Q: What does r²SCAN give for a (1 1 2)-oriented surface of tetragonal CaIn<sub>2</sub>O<sub>4</sub> (calcium indium oxide) (P4<sub>1</sub>22, tetragonal)?
A: The surface formation energy is 1.25 J/m2.

Q: What does r²SCAN give for a (21-30)-oriented surface of hexagonal Nb<sub>4</sub>CN<sub>3</sub> (P-6m2, hexagonal)?
A: The surface formation energy is 2.85 J/m2.

Q: What does r2SCAN+rVV10 give for triclinic Bi<sub>6</sub>Mo<sub>2</sub>O<sub>15</sub> (P1, triclinic)?
A: The V/N is 15.2 Å3/atom.

Q: What does r²SCAN give for CaCl2-type platinic oxide?
A: The bulk modulus B is 237 GPa.
In the lab, PtO2 (Pa-3) shows a bulk modulus of 314 GPa.

Q: What does HSE give for tetragonal Ba<sub>3</sub>GeO<sub>5</sub> (P4/ncc, tetragonal)?
A: The net magnetization is 0.00 Bohr magnetons per atom.

Q: What does r2SCAN+rVV10 give for hexagonal SnSe<sub>2</sub> (stannic selenide) (P6<sub>3</sub>mc, hexagonal)?
A: The net magnetization is 0.00 Bohr magnetons per atom.

Task: estimate the HSE result for orthorhombic K<sub>2</sub>H(NH<sub>2</sub>) (Pnna, orthorhombic).
Answer: V/N 17.0 Å3/atom

Q: What does HSE give for trigonal Na<sub>8</sub>Ba<sub>3</sub>SrMg<sub>4</sub>(PO<sub>4</sub>)<sub>8</sub> (P-3, trigonal)?
A: The calculated electronic band gap is 7.09 eV.

Q: What does the study of adsorption in HSE06 (starting from r2SCAN's structures) give for a (1 0 0)-oriented surface of tetragonal BaAg<sub>2</sub>SiSe<sub>4</sub> (I-42m, tetragonal) (slab: large)?
A: The adsorption energy E<sub>ads</sub> of CO calculated with the HSE06 hybrid functional is -0.21 eV.

Task: estimate the HSE result for monoclinic HfZrN<sub>2</sub>IBr (Pm, monoclinic).
Answer: calculated minimum direct band gap 2.78 eV

Task: estimate the r²SCAN result for rock-salt yttrium monotelluride.
Answer: heat of formation -1.52 eV per atom

Q: What does GGA-PBEsol give for ZrPbB (R-3m)?
A: The heat of formation is -0.56 eV per atom.

Task: estimate the HSE result for CsLiCa2Re2O10 (Cmcm).
Answer: calculated electronic band gap 3.21 eV

Q: What does r²SCAN give for Lu5Sc5Ir8Si20 (Amm2)?
A: The volumetric mass density is 8.33 g/cm³, the decomposition energy (negative if stable) is 19 meV/atom, the cohesive energy per atom is 5.94 eV per atom and the DOS at the Fermi level is 0.36 per eV per atom.

Task: estimate the r2SCAN+rVV10 result for orthorhombic Y<sub>2</sub>HfS<sub>5</sub> (Pnma, orthorhombic).
Answer: hydrogenic donor ionization energy E<sub>D</sub> 37.6 meV, hydrogenic donor radius 10.9 Å and static permittivity ε<sub>s</sub> in the screened Coulomb potential of a point charge 17.5

Q: What does r²SCAN give for ZnAl2As2Te (C2221)?
A: The G-modulus is 36 GPa and the Young's modulus is 91 GPa.

Task: estimate the r2SCAN+rVV10 result for orthorhombic Be<sub>2</sub>TeSe (Pna2<sub>1</sub>, orthorhombic).
Answer: G-modulus 49 GPa and Young's modulus 119 GPa

Q: What does r²SCAN give for rhombohedral GaNb<sub>4</sub>S<sub>8</sub> (R3m, rhombohedral)?
A: The volumetric mass density is 4.56 g/cm³, the decomposition energy (negative if stable) is 15 meV/atom and the cohesive energy per atom is 5.20 eV per atom.

Q: What does the study of adsorption in HSE06 (starting from r2SCAN's structures) give for the (410) surface of HfGe (Pnma)?
A: The H adsorption energy (HSE06) is -0.29 eV, the N adsorption energy (HSE06) is -0.68 eV and the HSE06 adsorption energy difference ΔE_H* − ΔE_N* is 0.40 eV.

Q: What does r2SCAN+rVV10 give for monoclinic HfGe<sub>2</sub>MoTe<sub>3</sub>O<sub>2</sub>F<sub>16</sub> (C2, monoclinic)?
A: The volumetric mass density is 4.96 g/cm³, the decomposition energy (negative if stable) is 39 meV/atom and the cohesive energy per atom is 4.47 eV per atom.

Task: estimate the r²SCAN result for a (01-12)-oriented surface of rhombohedral Hf<sub>2</sub>IrPdSnAs (R3m, rhombohedral) (remark: may be polar).
Answer: surface formation energy 1.76 J/m2

Q: What does r²SCAN give for tetragonal Hf<sub>4</sub>Ti<sub>10</sub>N<sub>15</sub> (P4/n, tetragonal)?
A: The heat of formation is -1.89 eV per atom.

Q: What does a fit to the RPA's screening (on r2SCAN's bands) give for orthorhombic ZnBe<sub>2</sub>O<sub>3</sub> (Cmc2<sub>1</sub>, orthorhombic)?
A: The reciprocal screening length is 1.51 Å⁻¹.

Task: estimate the r²SCAN result for Er6RuPd2 (P-62m).
Answer: heat of formation -0.58 eV per atom

Task: estimate the HSE result for tetragonal Ba<sub>2</sub>La<sub>2</sub>Cu<sub>2</sub>Ti<sub>2</sub>O<sub>11</sub> (P4/mmm, tetragonal).
Answer: calculated minimum direct band gap 3.28 eV

Task: estimate the HSE result for AgBiOTe (P4/nmm).
Answer: calculated electronic band gap 0.59 eV

Task: estimate the G0W0@r2SCAN, before the exciton result for tetragonal CaHgMo<sub>2</sub>O<sub>8</sub> (I-4, tetragonal).
Answer: calculated G0W0 band gap without excitonic effects 3.60 eV

Task: estimate the r²SCAN result for pyrochlore lutetium dititanate.
Answer: calculated electronic band gap 3.08 eV

Task: estimate the r²SCAN result for the (211) surface of Ta2Si (I4/mcm).
Answer: electron work function 4.39 eV

Task: estimate the r2SCAN+rVV10 result for BaLa9As8SeS (Pmmm).
Answer: heat of formation -1.95 eV per atom

Task: estimate the HSE result for trigonal Bi<sub>2</sub>MgO<sub>6</sub> (magnesium bismuthate) (P321, trigonal).
Answer: calculated minimum direct band gap 0.54 eV
When Bi2MgO6 (P42/mnm) is measured, the band gap is 1.8 eV (approximate, n-type conducting).

Q: What does r²SCAN give for a neutral O monovacancy (V<sub>O</sub>) in orthorhombic LuBeAlO<sub>4</sub> (Pnma, orthorhombic) (O-rich)?
A: The defect formation enthalpy ΔH<sub>f</sub> is 7.23 eV.